According to HSE06, Ga2Pd5Sr [No. 71] ((100) in-plane biaxial strain of -1.2%) has a calculated VBM–CBM gap of 0.00 eV.
At the SCAN level, SnS2 [No. 14] shows a calculated VBM–CBM gap of 2.34 eV. In experiments on SnS2 (2H, P-3m1), the band gap is 2.2 eV (indirect).
According to r2SCAN, Al8Rh2Eu2SiGe3 [No. 107] has a calculated VBM–CBM gap of 0.00 eV.
According to HSEsol, GePBr [No. 186] (pressurized to 1 GPa) has a calculated VBM–CBM gap of 0.66 eV.
At the PBE0 level, chalcopyrite GaCuSe2 shows a calculated VBM–CBM gap of 1.97 eV. Measurements on it find a band gap of 1.68 eV (chalcopyrite).
According to TASK, C2HgN2S2 [No. 12] has a calculated VBM–CBM gap of 3.28 eV.
At the MVS level, TlLiKP [No. 160] shows a calculated VBM–CBM gap of 1.37 eV.
According to B1WC, As4N6O [No. 58] has a calculated VBM–CBM gap of 3.85 eV.
According to HSE06, V [Im-3m] (+2.25% uniaxial strain along [111]) has a calculated VBM–CBM gap of 0.00 eV. Experiment gives unstrained V (Im-3m) a band gap of 0 eV (a metal, no gap).
At the r2SCAN level, Co3AlRu3 [No. 160] (remark: not the ground state) shows a calculated VBM–CBM gap of 0.00 eV.
At the r²SCAN+D3(BJ) level, delta-GaSe (+1.5% shear, axes [1-100] and [11-20]) shows a calculated VBM–CBM gap of 1.42 eV. Measurements on GaSe (P63mc) find a band gap of 3.5 eV (film, 1 layer, 77 K, scanning tunnelling spectroscopy).
According to vdW-DF-cx, Sn8PdAgNi4 [No. 12] ((001) in-plane biaxial strain of -1%) has a calculated VBM–CBM gap of 0.00 eV.